Calculated properties

CuAl3 (Pm-3m) by EAM (force field) -> volume 16 Å³ per atom
NaLiCl2 (P4/mmm) by optB88-vdW -> energy of mixing from NaCl and LiCl in the Fm-3m structure 33.81 meV/atom
rock-salt MgSe (Fm-3m) by GGA-PBEsol -> shear modulus (Hill average) 44.79 GPa, Young's modulus (Hill average) 109.4 GPa, elastic constant C11 128.5 GPa, elastic constant C12 33.74 GPa, elastic constant C44 43.13 GPa
Lu2InN3 (P-3m1) by HSEsol -> theoretical band gap 2.2 eV
α-rhombohedral boron, -2.4% equibiaxial strain in (10-10), other strain components zero by LDA -> hole mass (harmonic mean over directions) 0.277 m_e; vs experiment: unstrained B (β-rhombohedral, R-3m): hole mass = 1.8 m_e
TiRu3Al2 (P-3m1) by GGA-PBEsol -> resistivity times mean free path, ρλ (in the basal plane) 10.22 10⁻¹⁶ Ω m², resistivity times mean free path, ρλ (along c) 11.20 10⁻¹⁶ Ω m², Poisson's ratio (Hill average) 0.286, longitudinal speed of sound in a polycrystal 6.725 km/s, transverse speed of sound in a polycrystal 3.679 km/s, elastic Debye temperature 512.9 K
rock-salt HfN (Fm-3m), +3% biaxial strain in the (001) plane by r²SCAN -> volume 12 Å³ per atom; vs experiment: unstrained HfN (Fm-3m): volume = 11.53 Å³/atom (diffraction)
hcp lithium (P63/mmc) by GGA-PBEsol -> density of states within about 0.4 eV of the Fermi level 0.481 states/eV per atom